First-principles data

Task: estimate the revPBE+D3 result for a sheet of GaIn₃Se₄ (+4% biaxial strain in its plane).
Answer: computed band gap 1.10 eV

Q: What does DFT (PBEsol) give for GaIn₃ [Cmmm, No. 65] (-4.5% biaxial strain in the (100) plane, other dimensions held)?
A: The computed band gap is 0.00 eV.

Task: estimate the HSE06@PBE result for Zn₆Cd₂S₅Se₃ [P3m1, No. 156] (+1.5% biaxial strain in the (11-20) plane).
Answer: computed band gap 1.54 eV

Q: What does PBE+D3(BJ) give for wurtzite BN?
A: The computed band gap is 5.18 eV.
In the lab, BN (phase not stated) shows a band gap of 6.4 eV (300 K, indirect).

Q: What does DFT (LDA) give for chalcopyrite MgSiP₂?
A: The computed band gap is 1.30 eV.
Experimentally, it has a band gap of 2.34 eV (chalcopyrite, UV-vis-NIR transmittance).

Q: What does HSE06@PBE give for a sheet of Bi₂Te₂S?
A: The computed band gap is 1.69 eV.

Q: What does DFT (LDA) give for rock-salt ZnO [Fm-3m]?
A: The computed band gap is 1.11 eV.
In the lab, ZnO (phase not stated) shows a band gap of 3.2 eV (near room temperature).

Task: estimate the DFT (PBE) result for Al₃GaZn₂O₈ [R3̄m, No. 166] (on the lattice of Zn2InAl3O8).
Answer: computed band gap 2.90 eV

Task: estimate the HSE06@PBE result for a sheet of MoWSe₄.
Answer: computed band gap 2.05 eV

Task: estimate the PBE0@PBE result for chalcopyrite ZnSnP2 [I-42d].
Answer: computed band gap 2.31 eV
Experiment gives it a band gap of 1.45 eV (chalcopyrite).

Task: estimate the HSE06@PBE result for GaAl2P3 [I-4m2].
Answer: computed band gap 2.27 eV

Q: What does hybrid DFT (HSE06) give for FeRuTe₂Se₂ [P2/m, No. 10] (+1.5% biaxial strain in the (100) plane, other dimensions held) (remark: doubtful)?
A: The computed band gap is 0.64 eV.

Q: What does DFT (LDA) give for Ni₂NbHf [P4/mmm, No. 123] (at 9 GPa)?
A: The computed band gap is 0.00 eV.

Q: What does GW (G₀W₀@PBE) give for wurtzite BeO (+3% uniaxial strain along [0001])?
A: The computed band gap is 9.98 eV.
Experiment gives unstrained BeO (P63mc) a band gap of 10.4 eV.

Q: What does vdW-DF-cx give for CaPb2Zr3O9 [Amm2] (+2% uniaxial strain along [010])?
A: The computed band gap is 3.11 eV.

Q: What does DFT (r2SCAN) give for ZnCdTe2 [P4/mmm]?
A: The computed band gap is 0.00 eV.

Q: What does DFT (PBE) give for InSb2AlN4 [P3m1]?
A: The computed band gap is 0.00 eV.

Task: estimate the HSEsol result for a sheet of ZrS2 (+0.75% biaxial strain in its plane).
Answer: computed band gap 2.10 eV

Q: What does hybrid DFT (HSE06) give for Al₂B₃N₅ [Cm, No. 8] (-4.5% biaxial strain in the (001) plane, other dimensions held)?
A: The computed band gap is 3.71 eV.

Task: estimate the HSE06@PBE result for Al₂Ga₃As₂Sb₃ [Imm2, No. 44] (+5.4% shear strain between [001] and [010]).
Answer: computed band gap 0.75 eV

Task: estimate the PW91 result for cubic GeTe [Fm-3m].
Answer: computed band gap 0.20 eV
In experiments on GeTe (R3m), the optical gap is 0.8 eV (crystalline, approximate absorption edge, probably Burstein-shifted above the true gap).

Task: estimate the PBE+D3(BJ) result for wurtzite ZnTe (+3% biaxial strain in the (0001) plane).
Answer: computed band gap 1.10 eV
Measurements on ZnTe (P63mc) find a band gap of 2.3 eV (nanostructure, micro-photoluminescence of single nanowires at room temperature).

Q: What does DFT (LDA) give for ZnSnO2 [Pm]?
A: The computed band gap is 0.29 eV.

Q: What does DFT (r2SCAN) give for Co3Ni3Sn4S4 [Cm] (+1.6% biaxial strain in the (001) plane)?
A: The computed band gap is 0.00 eV.

Q: What does DFT (PBEsol) give for Bi2FeAlS6 [R3] (remark: doubtful)?
A: The computed band gap is 0.00 eV.

Q: What does DFT (PBE) give for Ir₂NbTa [P4/mmm, No. 123] (-0.8% biaxial strain in the (001) plane)?
A: The computed band gap is 0.00 eV.

Task: estimate the HSEsol result for a sheet of SnGeSSe (+1% biaxial strain in its plane).
Answer: computed band gap 1.38 eV

Task: estimate the PW91 result for CuAu-ordered AlGaAs₂ [P4̄m2, No. 115] (+1% uniaxial strain along [001]).
Answer: computed band gap 1.10 eV

Task: estimate the DFT (PBEsol) result for spinel Cr₂ZnSe₄.
Answer: computed band gap 0.22 eV
Experiment gives it an optical gap of 1.28 eV (spinel, absorption edge).

Q: What does DFT (PBE) give for cubic pyrochlore Ta₂Pb₂O₇ (at 3 GPa)?
A: The computed band gap is 1.64 eV.

Q: What does GW (G₀W₀@PBE) give for Ti₂PbBaO₆ [Amm2, No. 38]?
A: The computed band gap is 3.60 eV.

Q: What does GFN1-xTB (tight binding) give for wurtzite SiGe [P63mc] (+2.4% biaxial strain in the (0001) plane)?
A: The computed band gap is 0.37 eV.
When Si0.5Ge0.5 (alloy, amorphous) is measured, the optical gap is 1.45 eV (film, hydrogenated a-Si,Ge:H, about 50 at.% Ge, glow discharge, Tauc plot).